First-principles data

With DFT (PBEsol), we obtain for O₂Ti (space group Fd3̄m) (remark: without LO-TO splitting) a highest optical phonon frequency at Γ of 990 1/cm. Experiment gives O2Ti (rutile, P42/mnm) a highest zone-centre phonon of 826 cm⁻¹ (Raman). Calculations on NaLiSi2 (space group Imm2) with HSEsol yield a calculated band gap of 0.58 eV. With MACE-MPA-0 (machine-learned potential), we obtain for InN₆Sc₅ (space group Cmmm) a bulk modulus B0 of 187 GPa. Calculations on zincite (OZn) ([0001] axis strained uniaxially by -1.2%) with DFT (LDA) yield a strain energy of 0.679 meV/atom and a uniaxial stress (tension positive) of -1.511 GPa. With HSE06@PBE, we obtain for Nb3O7F (space group Cmmm) a calculated band gap of 3.50 eV. In experiments on it, the band gap is 3.39 eV (powder, UV-Vis diffuse reflectance). With PBE+U, we obtain for Cr₅Li₄O₁₆V₃ (space group Cm) a maximum atom-resolved spin moment of 2.990 μB. With DFT (PBEsol), we obtain for Hf₂O₈VZr (space group Cmmm) (-3.6% biaxial strain parallel to (001), zero out-of-plane strain) a net magnetization of 0.08 μ_B/atom. Calculations on CaCo₁₁O₁₆ (space group P4̄m2) with PBE+U yield an average volume per atom of 9.9 Å^3/atom. With r2SCAN+rVV10, we obtain for NbPtTe₄ (space group P2/m) a density of electronic states g(E) within roughly 0.2 eV on either side of the Fermi level of 0.602 states/eV per atom. Calculations on GaKO₄Sn (space group P6₃) with DFT (PBEsol) yield an average volume per atom of 17.9 Å^3/atom. Calculations on CdMg₂Pt (space group P6₃/mmc) with DFT (LDA) yield a density of electronic states g(E) within roughly 0.2 eV on either side of the Fermi level of 0.451 states/eV per atom. Calculations on ClNa (space group P6₃/mmc) (wurtzite starting geometry) with GW (G₀W₀@PBE) yield a calculated band gap of 7.72 eV. In experiments on ClNa (ClNa structure, Fm-3m), the band gap is 8.6 eV. With DFT (PBEsol), we obtain for NbO₄Y (space group P2/c) an effective mass of electrons of 1.79 m0. With rigid-ion Morse (force field), we obtain for Mg₅O₇Zn₂ (space group I4/mmm) ([001] axis strained uniaxially by -2.4%) an average volume per atom of 9.3 Å^3/atom. With PET-OMat-S (machine-learned potential), we obtain for Al₅As₂P₃ (space group R3m) a lowest optical phonon frequency at Γ (imaginary shown as negative) of 55.66 1/cm. Calculations on FeMnNi₃Pt₃ (space group P4̄m2) with RPBE yield a net magnetization of 1.25 μ_B/atom.